Simulation summary

BaAg2Pb2 (space group I4/mmm, no. 139) by DFT (PBEsol) -> electronic DOS in a window of about ±0.2 eV centered on the Fermi energy 0.376 states/eV per atom
Mg3BiI3 (space group Pm, no. 6) by HSE12s -> mean atomic volume 41.3 Å³ per atom
orthorhombic perovskite potassium niobium oxide, +3.38% shear strain between [001] and [100] by DFT (r2SCAN) (remark: without LO-TO splitting) -> ω_max(Γ) 612 cm^-1 [experiment: unstrained KNbO3 (orthorhombic perovskite, Amm2): highest zone-centre phonon = 600 cm⁻¹ (ceramic, 300 K, Raman)]
MgSiAsP (space group I212121, no. 24) by DFT (r2SCAN) -> mean atomic volume 22.1 Å³ per atom
RbY2AgS4 (space group P-6m2, no. 187) by PET-OMAD-S (machine-learned potential) -> E_f -1.60 eV/atom
BaSrSe2O8 (space group R-3) by MACE-MPA-0+D3(BJ) (machine-learned potential) -> second-order elastic constant C44 32.14 GPa, Poisson's ratio (Voigt–Reuss–Hill average) 0.316, isotropic aggregate V_P 4.042 km s⁻¹, isotropic aggregate V_S 2.097 km s⁻¹, Debye temperature Θ_D from the average sound velocity 277.6 K
Sr2LiO2Br (space group R-3m, no. 166) by DFT (PBEsol) -> lowest optical phonon frequency at Γ (imaginary shown as negative) 52.17 cm^-1, orientationally averaged electronic relative permittivity ε_r,∞ 3.357, mean long-wavelength refractive index 1.832, birefringence Δn (n_e − n_o) -0.111
Fe3Ge (space group Pm-3m), -3% uniaxial strain along [111] by hybrid DFT (HSE06) -> lowest optical phonon frequency at Γ (imaginary shown as negative) 193.2 cm^-1
MgLa4Cu (space group P4/mmm, no. 123) by DFT (PBEsol) -> B_0 30 GPa
AuPbAs (space group R3m, no. 160) by PET-MAD-S 1.6+D3(BJ) (machine-learned potential) -> B_0 43 GPa
ScGaAlN3 (space group P3m1, no. 156), +1.5% biaxial strain in the (0001) plane by TM -> mean atomic volume 10.0 Å³ per atom
PtNi2Si4 (space group R-3m, no. 166), at 3 GPa by DFT (r2SCAN) -> mean atomic volume 13.3 Å³ per atom